Calculated properties

With MACE-MPA-0 (machine-learned potential), we obtain for Sn2CGe (space group R3m) (+2.25% biaxial strain in the (0001) plane, other dimensions held) a strain energy of 9.931 meV per atom and a mean in-plane stress σ∥ (positive = tensile) of 2.974 GPa.

With r2SCAN meta-GGA, we obtain for MnCo3 (space group R-3m) a magnetic moment per atom of 2.21 μB/atom. In the lab, Co0.75Mn0.25 (alloy, Fm-3m) shows a saturation moment per atom of 0.5 μB (magnetisation).

With DFT (PBE), we obtain for CuPt-type GaAs0.5Sb0.5 (remark: doubtful) a DOS within ~0.2 eV of EF of 0.027 states/eV per atom.

With PET-MAD-S 1.6 (machine-learned potential), we obtain for In5AlP4As2 (space group Cm) (+2% biaxial strain in the (001) plane) an average volume per atom of 26.4 A^3/atom.

With DFT-LDA, we obtain for barium calcium tungstate (Ba2CaWO6) (space group I4/m) (-4.5% biaxial strain in the (110) plane, other dimensions held) a calculated minimum direct band gap of 2.906 eV. Experimentally, unstrained Ba2CaWO6 (I4/m) has a band gap of 3.6 eV (powder, diffuse reflectance).

Calculations on NiPd (space group P4mm) with DFT (PBE) yield a magnetic moment per atom of 0.51 μB/atom.

With DFT (PBEsol), we obtain for NaMnH3 (space group Pm-3m) (-0.75% biaxial strain in the (111) plane) (remark: not the ground state) an average volume per atom of 10.0 A^3/atom.

Calculations on ordered GeS0.5Te0.5 (space group Pm) (-0.8% biaxial strain in the (001) plane) with PET-OMat-S (machine-learned potential) yield an average volume per atom of 26.2 A^3/atom.

Calculations on ordered Sn0.25Ge1.75C (space group Cm) with DFT-LDA yield an E_f of 0.57 eV atom⁻¹.

With PET-OMAD-S (machine-learned potential), we obtain for c-boron phosphide (-4.5% biaxial strain in the (111) plane, other dimensions held) a strain energy of 68.09 meV per atom and a mean in-plane stress σ∥ (positive = tensile) of -23.10 GPa.

Calculations on cubic germanium telluride (space group Fm-3m) with DFT (PBEsol) yield a calculated minimum direct band gap of 0.188 eV.

Calculations on rosiaite-type calcium metaantimonate (+2.4% biaxial strain in the (10-10) plane) with DFT-LDA yield a calculated minimum direct band gap of 2.949 eV.

With DFT (PBEsol), we obtain for Ag3Au3Sb2 (space group R3m) an average volume per atom of 19.0 A^3/atom.

With optB86b-vdW, we obtain for L11 PtCo (remark: not the ground state; doubtful: it includes the strain energy of another functional's geometry) an E_f of 0.03 eV atom⁻¹. Experiment gives PtCo (P4/mmm) a formation enthalpy of -26.8 kJ/mol (ordered).

Calculations on Hg4Se3Te (space group P3m1) (on the lattice of Cd4Se3Te) with HSE06 hybrid DFT yield a calculated electronic band gap of 0.00 eV.

With HSE06 hybrid DFT, we obtain for rubidium fluoride (RbF) (space group Fm-3m) a calculated electronic band gap of 8.06 eV. Measurements on RbF (Fm-3m) find a band gap of 10.3 eV (NaCl structure).

With PBE+U, we obtain for BaSrNiO3 (space group C2/c) an a of 5.707 Å, a lattice parameter b of 11.32 Å, a lattice parameter c of 12.27 Å and a conventional-cell β of 94.80 deg.

With DFT (PBE), we obtain for tetratin triphosphide (Sn4P3) (space group R-3m) (+0.75% uniaxial strain along [11-20]) a DOS within ~0.2 eV of EF of 0.319 states/eV per atom, a strain energy of 0.339 meV per atom and a uniaxial stress σ (positive in tension) of 0.596 GPa.

With DFT (PBEsol), we obtain for MgW (space group Cmmm) (-3% biaxial strain in the (010) plane, other dimensions held) a DOS within ~0.2 eV of EF of 0.525 states/eV per atom, a strain energy of 33.18 meV per atom and a mean in-plane stress σ∥ (positive = tensile) of -11.41 GPa.

Calculations on Y2InGaO6 (space group R3) (on the lattice of Sc2InGaO6) with DFT (PBEsol) yield a min. optical phonon freq. at Γ (imag. as negative) of 158.7 cm^-1.

With optB86b-vdW, we obtain for cubic barium zirconate (started as Pm-3m) (remark: doubtful: it includes the strain energy of another functional's geometry) an E − E(P63/mmc) of -66.81 meV per atom.

Calculations on AgInPCl (space group P-6m2) (at 6 GPa) with DFT (PBE) yield an a of 4.477 Å, a lattice parameter c of 5.435 Å, a D_calc of 5.088 g/cc, an average nearest-neighbour interatomic distance of 2.585 Å, a minimum first-shell coordination distance d_min of P of 2.585 Å and a maximum first-shell bond length around phosphorus of 2.718 Å.

Calculations on HfTa3Si4 (space group Pmm2) (at 10 GPa) with r2SCAN meta-GGA yield a DOS within ~0.2 eV of EF of 0.367 states/eV per atom.

With HSE03, we obtain for In2GaAlO6 (space group R3) (+4.5% biaxial strain in the (10-10) plane) a calculated minimum direct band gap of 3.086 eV.